{"compound": "ordered Hf0.5Ti0.5O2", "space_group": "P2/c", "method": "r²SCAN", "ΔEf [eV/atom]": -3.55, "measured": "HfTiO4 (orthorhombic alpha-PbO2 type, disordered, Pbcn): formation enthalpy = -2034 kJ/mol, or -3.513 eV/atom (powder, 298 K, oxide-melt solution calorimetry with tabulated oxide enthalpies)"}
{"compound": "V2NbTa2C5", "space_group": "Immm", "method": "SevenNet-l3i5 (machine-learned potential)", "ΔEf [eV/atom]": -0.48}
{"compound": "Ga6Te3SeS2", "system": "isolated sheet", "method": "GGA-PBE", "ΔEf [eV/atom]": -0.48}
{"compound": "Co5NiP3", "space_group": "Amm2", "method": "GGA-PBE", "ΔEf [eV/atom]": -0.51}
{"compound": "CuSn3O4", "space_group": "I4mm", "system": "isolated sheet, 1 layer", "method": "DFT-LDA", "ΔEf [eV/atom]": -1.16}
{"compound": "ordered HgS0.5Se0.5", "space_group": "P3m1", "method": "PET-OMat-S (machine-learned potential)", "ΔEf [eV/atom]": -0.15}
{"compound": "Sr2HfRuO6", "space_group": "I4/m", "method": "TPSS", "remark": "doubtful: it includes the strain energy of another functional's geometry", "ΔEf [eV/atom]": -2.64}
{"compound": "Ga6Sb4AsP", "space_group": "Cm", "method": "r²SCAN", "ΔEf [eV/atom]": -0.29}
{"compound": "ordered Zr0.25Ti0.75O2", "space_group": "I-42m", "method": "MACE-MPA-0 (machine-learned potential)", "ΔEf [eV/atom]": -3.17}
{"compound": "Ti4TaSiGe6", "space_group": "P2", "method": "BLYP", "ΔEf [eV/atom]": -0.13}
{"compound": "A15 triniobium germanide", "method": "r²SCAN", "ΔEf [eV/atom]": -0.33}
{"compound": "RuNiGeSi", "space_group": "P21", "method": "GGA-PBE", "remark": "doubtful: it includes the strain energy of another functional's geometry", "ΔEf [eV/atom]": -0.38}
{"compound": "beta-trisilicon tetranitride", "method": "GGA-PBEsol", "ΔEf [eV/atom]": -1.26, "measured": "formation enthalpy = -828 kJ/mol (powder, 298.15 K, fluorine combustion calorimetry)"}
{"compound": "V2CN", "space_group": "P4/mmm", "method": "MACE-MPA-0 (machine-learned potential)", "ΔEf [eV/atom]": -0.74}
{"compound": "Bi2SO5", "space_group": "Aem2", "method": "PBEsol+D3", "remark": "doubtful: it includes the strain energy of another functional's geometry", "ΔEf [eV/atom]": -1.40}
{"compound": "In2S3 (diindium trisulfide)", "space_group": "R-3c", "method": "GGA-PBEsol", "remark": "doubtful: it includes the strain energy of another functional's geometry", "ΔEf [eV/atom]": -0.64, "measured": "In2S3 (I41/amd): formation enthalpy = -82.8 kcal/mol (Knudsen mass spectrometry)"}